Simulation summary

At the DFT-PBEsol level, cubic zinc oxide (ZnO) [F-43m] (at 3 GPa) shows a shear modulus (Hill average) of 36.16 GPa, a Young's modulus (Hill average) of 100.9 GPa, an elastic constant C11 of 182.6 GPa, an elastic constant C12 of 148.9 GPa and an elastic constant C44 of 59.90 GPa. Measurements on ZnO (P63mc) at ambient pressure find a shear modulus of 45.5 GPa (single crystal, 298 K) and a Young's modulus of 123.5 GPa (ceramic, pore-free). At the PET-OMAD-S (machine-learned potential) level, AlB2-type NbB2 [P6/mmm] shows a shear modulus (Hill average) of 184.1 GPa, a Young's modulus (Hill average) of 444.4 GPa, an elastic constant C11 of 523.2 GPa, an elastic constant C12 of 99.29 GPa, an elastic constant C13 of 175.4 GPa and an elastic constant C33 of 344.5 GPa. Experimentally, it has a Young's modulus of 630 GPa. At the PET-OMAD-S (machine-learned potential) level, tetragonal indium gallium antimonide (InGa3Sb4) [P-4m2] shows a shear modulus (Hill average) of 23.53 GPa, a Young's modulus (Hill average) of 60.30 GPa, an elastic constant C11 of 82.86 GPa, an elastic constant C12 of 19.39 GPa, an elastic constant C13 of 35.63 GPa and an elastic constant C33 of 66.82 GPa. At the PET-MAD-S 1.6 (machine-learned potential) level, ScInN2 [P3m1] shows a shear modulus (Hill average) of 47.29 GPa, a Young's modulus (Hill average) of 126.8 GPa, an elastic constant C11 of 221.3 GPa, an elastic constant C12 of 115.7 GPa, an elastic constant C13 of 106.0 GPa and an elastic constant C33 of 137.8 GPa. At the SevenNet-l3i5 (machine-learned potential) level, tetragonal Ta-Rh-Co compound TaRhCo2 [P4/mmm] shows a shear modulus (Hill average) of 58.92 GPa, a Young's modulus (Hill average) of 162.1 GPa, an elastic constant C11 of 311.3 GPa, an elastic constant C12 of 183.1 GPa, an elastic constant C13 of 183.3 GPa and an elastic constant C33 of 250.3 GPa. At the PET-OMAD-S (machine-learned potential) level, L10 PtZn [P4/mmm] (at 5 GPa) shows a shear modulus (Hill average) of 74.83 GPa, a Young's modulus (Hill average) of 200.9 GPa, an elastic constant C11 of 338.7 GPa, an elastic constant C12 of 131.7 GPa, an elastic constant C13 of 180.0 GPa and an elastic constant C33 of 256.2 GPa. At the DFT-PBEsol level, rock-salt LiBr [Fm-3m] shows a shear modulus (Hill average) of 19.15 GPa, a Young's modulus (Hill average) of 47.08 GPa, an elastic constant C11 of 53.14 GPa, an elastic constant C12 of 16.94 GPa and an elastic constant C44 of 19.88 GPa. Experimentally, it has a shear modulus of 15.02 GPa (NaCl structure, polycrystal, 298 K, Voigt-Reuss-Hill average of single-crystal constants, from single-crystal elastic constants), a Young's modulus of 37.67 GPa (NaCl structure, polycrystal, 298 K, Voigt-Reuss-Hill average of single-crystal constants, from single-crystal elastic constants), a C11 of 39.37 GPa (NaCl structure, single crystal, 298 K, adiabatic, ultrasonic), a C12 of 18.8 GPa (rock salt, single crystal) and a C44 of 19.1 GPa (rock salt, single crystal). According to PET-OMAD-S (machine-learned potential), CaCd [R-3m] has a shear modulus (Hill average) of 19.81 GPa, a Young's modulus (Hill average) of 50.26 GPa, an elastic constant C11 of 50.43 GPa, an elastic constant C12 of 29.08 GPa, an elastic constant C44 of 29.94 GPa and a highest zone-centre vibration of the computed cell of 172.0 cm⁻¹. At the DFT-PBEsol level, perovskite KTaO3 (at 6 GPa) shows a shear modulus (Hill average) of 136.7 GPa, a Young's modulus (Hill average) of 342.3 GPa, an elastic constant C11 of 511.9 GPa, an elastic constant C12 of 89.61 GPa and an elastic constant C44 of 101.4 GPa. In the lab, KTaO3 (Pm-3m) at ambient pressure shows a shear modulus of 124 GPa, a Young's modulus of 316 GPa and a C44 of 109 GPa (at room temperature). In the lab, KTaO3 (cubic perovskite, Pm-3m) at ambient pressure shows a C11 of 434.4 GPa (single crystal, Brillouin scattering) and a C12 of 102.7 GPa (single crystal, Brillouin scattering). At the DFT-PBEsol level, zinc selenide (ZnSe) (at 2 GPa) shows a shear modulus (Hill average) of 28.61 GPa, a Young's modulus (Hill average) of 76.13 GPa, an elastic constant C11 of 97.87 GPa, an elastic constant C12 of 63.25 GPa and an elastic constant C44 of 40.06 GPa. Measurements on ZnSe (F-43m) at ambient pressure find a shear modulus of 29.1 GPa. Measurements on ZnSe (cubic ZnS structure, F-43m) at ambient pressure find a C44 of 44.1 GPa. Measurements on ZnSe (cubic, F-43m) at ambient pressure find a Young's modulus of 67.2 GPa and a C11 of 85 GPa (single crystal, 298 K). Measurements on ZnSe (zinc blende, F-43m) at ambient pressure find a C12 of 50.6 GPa. According to PET-OMat-S (machine-learned potential), tetragonal Ga2AlP2As [I-4m2] has a shear modulus (Hill average) of 44.73 GPa, a Young's modulus (Hill average) of 111.2 GPa, an elastic constant C11 of 139.4 GPa, an elastic constant C12 of 26.19 GPa, an elastic constant C13 of 51.34 GPa and an elastic constant C33 of 112.2 GPa. According to PET-OMAD-S (machine-learned potential), Heusler YPd2Pb [Fm-3m] has a shear modulus (Hill average) of 25.73 GPa, a Young's modulus (Hill average) of 71.26 GPa, an elastic constant C11 of 121.7 GPa, an elastic constant C12 of 94.00 GPa, an elastic constant C44 of 38.95 GPa and a Poisson's ratio (Hill average) of 0.385. At the DFT-PBEsol level, GaAl3N4 [I-42m] (-4.5% biaxial strain in the (100) plane) shows a shear modulus (Hill average) of 104.0 GPa, a Young's modulus (Hill average) of 272.1 GPa, an energy relative to the unstrained cell of 41.66 meV/atom, a mean in-plane stress, positive in tension of -14.73 GPa and a Poisson's ratio (Hill average) of 0.308. At the PET-MAD-S 1.6 (machine-learned potential) level, hexagonal Hf-Al compound HfAl2 [P6/mmm] shows a shear modulus (Hill average) of 70.64 GPa, a Young's modulus (Hill average) of 176.7 GPa, an elastic constant C11 of 199.5 GPa, an elastic constant C12 of 91.14 GPa, an elastic constant C13 of 66.69 GPa and an elastic constant C33 of 216.2 GPa. According to DFT-PBEsol, beta-cristobalite SiO2 [I-42d] has a shear modulus (Hill average) of 28.97 GPa, a Young's modulus (Hill average) of 61.29 GPa, an elastic constant C11 of 82.81 GPa, an elastic constant C12 of -39.12 GPa and an elastic constant C13 of 14.09 GPa. Experiment gives SiO2 (amorphous) a Young's modulus of 70 GPa (293 K). Experiment gives SiO2 (amorphous, fused quartz) a shear modulus of 31.2 GPa (298 K). According to Stillinger-Weber (force field), ZnHgSe2 [P3m1] has a shear modulus (Hill average) of 22.50 GPa, a Young's modulus (Hill average) of 59.88 GPa, an elastic constant C11 of 100.4 GPa, an elastic constant C12 of 47.21 GPa, an elastic constant C13 of 38.59 GPa and an elastic constant C33 of 84.54 GPa. At the DFT-PBEsol level, rock-salt KI shows a shear modulus (Hill average) of 6.25 GPa, a Young's modulus (Hill average) of 16.09 GPa, an elastic constant C11 of 31.12 GPa, an elastic constant C12 of 3.46 GPa and an elastic constant C44 of 3.43 GPa. Experiment gives it a shear modulus of 5.97 GPa (rock salt, single crystal, 295 K, Hill average of single-crystal constants, ultrasonic pulse), a Young's modulus of 15 GPa (polycrystal, 298 K), a C11 of 27 GPa (NaCl type, single crystal), a C12 of 4.3 GPa (rocksalt) and a C44 of 3.7 GPa (rocksalt). According to DFT-PBEsol, CaCN2 [R-3m] (+1.5% biaxial strain in the (0001) plane) has a shear modulus (Hill average) of 19.51 GPa, a Young's modulus (Hill average) of 53.47 GPa, an elastic constant C11 of 97.06 GPa, an elastic constant C12 of 33.15 GPa and an elastic constant C13 of 51.63 GPa. According to DFT-PBE, NaCl-type SrS (at 4 GPa) has a shear modulus (Hill average) of 37.11 GPa, a Young's modulus (Hill average) of 93.57 GPa, an elastic constant C11 of 149.0 GPa, an elastic constant C12 of 23.28 GPa and an elastic constant C44 of 25.70 GPa. According to PET-OMAD-S (machine-learned potential), aluminum arsenide (AlAs) has a shear modulus (Hill average) of 36.44 GPa, a Young's modulus (Hill average) of 92.64 GPa, an elastic constant C11 of 99.76 GPa, an elastic constant C12 of 51.32 GPa, an elastic constant C44 of 47.92 GPa and a Poisson's ratio (Hill average) of 0.271. When AlAs (F-43m) is measured, the shear modulus is 44 GPa, the Young's modulus is 116 GPa, the C11 is 120.5 GPa (cubic, 298 K), the C12 is 57.5 GPa (zincblende), the C44 is 59.9 GPa (zinc blende, 77 K) and the Poisson's ratio is 0.27. At the PET-OMAD-S (machine-learned potential) level, Ti3CdC [Pm-3m] shows a shear modulus (Hill average) of 93.63 GPa, a Young's modulus (Hill average) of 231.7 GPa, an elastic constant C11 of 301.7 GPa, an elastic constant C12 of 69.77 GPa, an elastic constant C44 of 81.12 GPa and a Poisson's ratio (Hill average) of 0.237. According to PET-MAD-S 1.6 (machine-learned potential), hcp Sc [P63/mmc] has a shear modulus (Hill average) of 34.81 GPa, a Young's modulus (Hill average) of 84.09 GPa, an elastic constant C11 of 97.11 GPa, an elastic constant C12 of 26.80 GPa, an elastic constant C13 of 24.16 GPa and an elastic constant C33 of 88.16 GPa. Measurements on it find a shear modulus of 30.6 GPa (single crystal, Hill average of measured single-crystal constants), a Young's modulus of 75.2 GPa (298 K), a C11 of 98.6 GPa (single crystal, 300 K), a C12 of 39.7 GPa (295 K, measured values compiled by Hearmon), a C13 of 29.4 GPa (α, close-packed hexagonal, single crystal, 300 K) and a C33 of 107 GPa (295 K, measured values compiled by Hearmon). At the PET-OMAD-S (machine-learned potential) level, rhombohedral cadmium mercury sulfide (CdHgS2) [R3m] shows a shear modulus (Hill average) of 15.72 GPa, a Young's modulus (Hill average) of 43.34 GPa, an elastic constant C11 of 86.43 GPa, an elastic constant C12 of 48.91 GPa, an elastic constant C13 of 43.12 GPa and an elastic constant C33 of 90.98 GPa. According to MACE-MPA-0 (machine-learned potential), ZrNbC2 [Pmmn] (2 + 2 superlattice) has a shear modulus (Hill average) of 178.8 GPa, a Young's modulus (Hill average) of 446.8 GPa, a Poisson's ratio (Hill average) of 0.249, a longitudinal speed of sound in a polycrystal of 8.707 km/s, a transverse speed of sound in a polycrystal of 5.033 km/s and an elastic Debye temperature of 721.8 K. As measured, Zr0.5Nb0.5C (alloy, Fm-3m) has a Young's modulus of 451 GPa (before irradiation).